When NbW2ReS8 (space group Pmm2) ((010) plane strained biaxially by -0.8%) is calculated with GFN1-xTB (tight binding) (remark: doubtful: it relaxed to a cell whose proportions differ from the given one's by over 8%), the volume per atom is 16.4 Å^3/atom.
We ran DFT-PBEsol on La5Sn3 (space group P63/mcm) and found that its volume per atom is 32.8 Å^3/atom.
We ran DFT-PBEsol on hexagonal close-packed Ir ((0001) plane strained biaxially by -1%) and found that its volume per atom is 14.0 Å^3/atom. Measurements on unstrained Ir (Fm-3m) find a volume of 14.15 Å³/atom (diffraction).
We ran optB88-vdW on rock-salt CsH (space group Fm-3m) and found that its volume per atom is 31.8 Å^3/atom. Experimentally, CsH (Fm-3m) has a volume of 32.40 Å³/atom (diffraction).
We ran vdW-DF on AuO2 (space group Cmcm) and found that its volume per atom is 14.9 Å^3/atom.
When L12 VRh3 (under uniaxial strain of +2.4% in the [001] direction) is calculated with DFT-PBEsol, the volume per atom is 13.5 Å^3/atom. As measured, unstrained VRh3 (Pm-3m) has a volume of 13.66 Å³/atom (diffraction).
When zinc-blende Si0.5Ge0.5 is calculated with MACE-MPA-0 (machine-learned potential), the volume per atom is 21.7 Å^3/atom.
When ordered Sn0.5Si1.5GeC (space group Cm) (under uniaxial strain of +2% in the [100] direction) is calculated with DFT-PBE, the volume per atom is 17.3 Å^3/atom.
We ran DFT-PBE on WMo2Ni2 (space group C2/m) (-1% uniaxial strain along [100]) and found that its volume per atom is 13.9 Å^3/atom.
When HfZrCN (space group R3m) ((10-10) plane strained biaxially by -3.6%) is calculated with DFT-PBEsol, the volume per atom is 11.4 Å^3/atom.
We ran DFT-PBEsol on Ba2TiSnO6 (space group P4/mmm) (+4.5% uniaxial strain along [110]) and found that its volume per atom is 13.6 Å^3/atom.
When InAl5P6 (space group Cm) is calculated with GFN1-xTB (tight binding), the volume per atom is 22.3 Å^3/atom.
When L12 LaSn3 (space group Pm-3m) is calculated with PET-MAD-S 1.6 (machine-learned potential), the volume per atom is 27.2 Å^3/atom. Experimentally, LaSn3 (Pm-3m) has a volume of 27.34 Å³/atom (diffraction).
We ran DFT (LDA) on InLiO (space group P4/mmm) and found that its volume per atom is 12.7 Å^3/atom.
We ran SevenNet-0 (machine-learned potential) on MgCdCu2O4 (space group P3m1) and found that its volume per atom is 12.6 Å^3/atom.
When Pb2NbZrO6 (space group P4/mmm) ((001) plane strained biaxially by -3%) is calculated with DFT-PBE, the volume per atom is 13.6 Å^3/atom.